Computed values

We ran hybrid DFT (HSE06) on SnBeLi2Se4 (I-4) and found that its computed band gap is 2.9 eV.
When BiIn5Te9 (Cm) is calculated with rev-vdW-DF2 (remark: doubtful: this method may have relaxed the cell to another structure than the given one), the computed band gap is 0.0 eV.
When Ti2MnIr2PdAl2 (P-4m2) (+2.4% biaxial strain in the (001) plane, other dimensions held) is calculated with optB88-vdW, the computed band gap is 0.0 eV.
When Co6SiSb (P4/mmm) (uniaxial [001] strain of -2.25%, laterally clamped) is calculated with DFT (PBEsol), the computed band gap is 0.0 eV.
When C40H24S2 (P-1) is calculated with HSE06+D3(BJ), the computed band gap is 1.3 eV. In the lab, C40H24S2 (P-1) shows an optical gap of 1.81 eV (film, UV-vis absorption onset).
We ran r²SCAN+D3(BJ) on V2W2S5Te3 (Pm) and found that its computed band gap is 0.0 eV.
When inverse perovskite InSc3N is calculated with MS2, the computed band gap is 0.0 eV.
We ran HSE06+D3(BJ) on AsOF (P2_1) and found that its computed band gap is 5.0 eV.
We ran HSE06+D3(BJ) on Ag2HfCl6 (R-3) and found that its computed band gap is 4.5 eV.
When orthorhombic cesium lead tribromide (Pnma) (-1.6% [010] uniaxial strain) is calculated with SOGGA11-X, the computed band gap is 5.4 eV.
When C2H4N4 (P2_1/c) (1.5 GPa) is calculated with HSEsol, the computed band gap is 6.2 eV.
We ran GFN1-xTB (tight binding) on MoTiWS6 (P3m1) (remark: doubtful: it relaxed to a cell whose proportions differ from the given one's by over 8%) and found that its computed band gap is 0.0 eV.
We ran hybrid DFT (HSE06) on In2AlCu3Ir6 (C2/m) (using the Ag6Cu3AlIn2 cell parameters) and found that its computed band gap is 0.0 eV.
When Mg8SSe7 (P3m1) (-4.5% (0001) biaxial strain) is calculated with hybrid DFT (HSE06), the computed band gap is 3.6 eV.
When VS (vanadium monosulfide) (Cmcm) is calculated with vdW-DF-cx, the computed band gap is 0.0 eV.
We ran hybrid DFT (HSE06) on Ni7Au2 (P-62m) and found that its computed band gap is 0.0 eV.
We ran DFT (PBEsol) on Mo4V3 (I4/mmm) (+0.75% (110) biaxial strain) and found that its computed band gap is 0.0 eV.
We ran HISS on C6H21GaN3P (Cc) and found that its computed band gap is 6.5 eV.
We ran HSE06+D3 on carbon dioxide-III (8 GPa) (remark: doubtful: two programs disagree under rVV10) and found that its computed band gap is 8.2 eV.
We ran LAK on Al4CoRh2Ir (R-3m) and found that its computed band gap is 0.0 eV.
We ran PBEsol0 on Al3Ga3Sb2PAs3 (Cm) (+3% [100] uniaxial strain) and found that its computed band gap is 2.1 eV.
We ran WC on NiCaO2 (P4/mmm) and found that its computed band gap is 0.0 eV.
We ran hybrid DFT (HSE06) on Zn2Ag2Sr3As4 (P-3m1) and found that its computed band gap is 0.0 eV.
We ran DD-RSH-CAM on AgKC2N2 (R-3m) (-3% [1-100] uniaxial strain) and found that its computed band gap is 7.0 eV.